r2SCAN meta-GGA predicts that CuAgCoBr4 in I-4 (ε_[110] = -1.5%, uniaxial) has a net magnetic moment μ of 0.43 μB per atom.
DFT (PBEsol) predicts that EuMn2Sb2 in P3m1 has a net magnetic moment μ of 1.39 μB per atom.
DFT-LDA gives WRuCoPd in Pmmm a net magnetic moment μ of 0.14 μB per atom.
DFT (PBEsol) predicts that Co3Pt3Ni2 in Fmmm has a net magnetic moment μ of 1.01 μB per atom.
DFT (PBEsol) predicts that IrNi4 in I4/m has a net magnetic moment μ of 0.27 μB per atom.
r²SCAN+rVV10 gives TiWS2Te2 in P-6m2 (ε_[11-20] = +2%, uniaxial) a net magnetic moment μ of 0.03 μB per atom.
In experiments on MnNiO3 (R-3), the saturation moment per atom is 0.14 μB (ilmenite, approximate, per formula unit). r²SCAN+SOC predicts that ilmenite-type MnNiO3 in R-3 has a net magnetic moment μ of 0.20 μB per atom.
DFT (PBEsol) gives VAg3 in Pm-3m a net magnetic moment μ of 0.86 μB per atom.
BEEF-vdW predicts that CrMoPd8 in P4/m (remark: not the ground state) has a net magnetic moment μ of 0.32 μB per atom.
LAK predicts that Y2TiIn2 in Immm (keeping the Y2ScIn2 lattice) has a net magnetic moment μ of 0.42 μB per atom.
r2SCAN meta-GGA predicts that Sc4TiVPd6 in C2/m (remark: doubtful) has a net magnetic moment μ of 0.22 μB per atom.
WC predicts that CuGeF6 in P-1 (-1% (001) biaxial strain) has a net magnetic moment μ of 0.12 μB per atom.
r2SCAN meta-GGA predicts that Co2AgAl in P3m1 (ε_[1-100] = +2%, uniaxial) has a net magnetic moment μ of 0.91 μB per atom.
AM05+SOC gives Zr2VMo in Fm-3m (remark: not the ground state) a net magnetic moment μ of 0.73 μB per atom.
r2SCAN meta-GGA gives Ni3Pb in Pm-3m (keeping the Pt3Pb lattice) a net magnetic moment μ of 0.45 μB per atom.
DFT (PBEsol) predicts that CaInVF6 in P312 (ε_[0001] = -2.25%, uniaxial) (remark: doubtful: the cell isn't fully relaxed) has a net magnetic moment μ of 0.22 μB per atom.
sX-LDA gives RuAlCl6 in R-3m (ε_[0001] = -1%, uniaxial) (remark: not the ground state) a net magnetic moment μ of 0.00 μB per atom.
DD-PBE0 gives NbCoPb in F-43m (keeping the NbIrPb lattice) a net magnetic moment μ of 0.00 μB per atom.
HSE06 hybrid DFT predicts that MnZnSi in P4/nmm (remark: not the ground state; doubtful: the cell isn't fully relaxed) has a net magnetic moment μ of 1.25 μB per atom.
optB86b-vdW gives HfRuFeAl in F-43m a net magnetic moment μ of 0.18 μB per atom.
TM predicts that CrSe2 (chromium diselenide) in Pa-3 has a net magnetic moment μ of 0.71 μB per atom.
DFT-LDA predicts that L12 Ni3In has a net magnetic moment μ of 0.15 μB per atom.
r2SCAN meta-GGA gives Ni2Cl5F3 in Cm (remark: not the ground state; doubtful) a net magnetic moment μ of 0.20 μB per atom.
PBEsol+SOC predicts that NbV2Au9 in P-3m1 (remark: doubtful) has a net magnetic moment μ of 0.53 μB per atom.
r²SCAN+SOC predicts that MnSb2 (manganese diantimonide) in I4/mcm has a net magnetic moment μ of 1.15 μB per atom.
r2SCAN meta-GGA gives FePt2Ni in P4/mmm (+1% biaxial strain in the (001) plane) a net magnetic moment μ of 1.30 μB per atom.
r2SCAN meta-GGA gives Ti2VIr2CuGa2 in P-4m2 a net magnetic moment μ of 0.26 μB per atom.
HISS predicts that MnFe2Co3 in P4/mmm (+2.4% biaxial strain in the (110) plane, other dimensions held) has a net magnetic moment μ of 2.47 μB per atom.
As measured, FeCo2Ga (Fm-3m) has a saturation moment per atom of 1.26 μB. optB86b-vdW gives Heusler FeCo2Ga a net magnetic moment μ of 1.25 μB per atom.
DFT (PBEsol) gives Mn2Co4In5Ga in I4/mmm a net magnetic moment μ of 0.44 μB per atom.
HSE06 hybrid DFT predicts that MoGaO3 in P21/m (remark: not the ground state) has a net magnetic moment μ of 0.60 μB per atom.
MVS gives HfV2C in Cmmm (keeping the HfTi2C lattice) a net magnetic moment μ of 0.21 μB per atom.